{"compound": "Ta13Cu3", "space_group": "Amm2", "method": "HSE06", "average volume per atom [Å³/atom]": 17}
{"compound": "hexagonal close-packed Al", "method": "PET-OMat-S (machine-learned potential)", "average volume per atom [Å³/atom]": 17, "experiment": "Al (Fm-3m): volume = 16.60 Å³/atom (diffraction)"}
{"compound": "CuSiO3", "space_group": "R3c", "method": "r²SCAN", "average volume per atom [Å³/atom]": 8, "experiment": "CuSiO3 (R-3): volume = 15.50 Å³/atom (diffraction)"}
{"compound": "RhCr2Ta3", "space_group": "P4/mmm", "method": "SevenNet-l3i5 (machine-learned potential)", "average volume per atom [Å³/atom]": 15}
{"compound": "ordered EuS0.5Te0.5", "space_group": "P4/mmm", "system": "+1% uniaxial strain parallel to [100]", "method": "r²SCAN", "average volume per atom [Å³/atom]": 31}
{"compound": "InMnNb2", "space_group": "P4/mmm", "method": "PBEsol", "average volume per atom [Å³/atom]": 17}
{"compound": "SnMg6SiNF", "space_group": "F-43m", "method": "vdW-DF3-opt1", "average volume per atom [Å³/atom]": 16}
{"compound": "Hg5MgS2Te4", "space_group": "P3m1", "system": "under biaxial strain of +2.4% in the (0001) plane", "method": "TM", "average volume per atom [Å³/atom]": 32}
{"compound": "TaCrPt6", "space_group": "P-6m2", "method": "HSE06", "average volume per atom [Å³/atom]": 15}
{"compound": "Ni3In", "space_group": "P63/mmc", "system": "no spin", "method": "OFR2", "average volume per atom [Å³/atom]": 13}
{"compound": "MoHfS2Te2", "space_group": "P3m1", "method": "r2SCAN+rVV10", "average volume per atom [Å³/atom]": 24}
{"compound": "Rb2TeO2F4", "space_group": "I4/m", "system": "-2.25% uniaxial strain parallel to [100]", "method": "r²SCAN", "remark": "doubtful: two programs disagree under PBEsol", "average volume per atom [Å³/atom]": 19}
{"compound": "Sc3Ir2Ag3", "space_group": "P-62m", "method": "PBEsol", "average volume per atom [Å³/atom]": 18}
{"compound": "ZrSi4C4Sn", "space_group": "Cm", "method": "PBEsol", "average volume per atom [Å³/atom]": 14}
{"compound": "CdCsN3O6", "space_group": "R3", "method": "LDA", "average volume per atom [Å³/atom]": 13, "experiment": "volume = 14.77 Å³/atom (diffraction)"}
{"compound": "Ta2WVO8", "space_group": "P3m1", "method": "r2SCAN+rVV10", "average volume per atom [Å³/atom]": 12}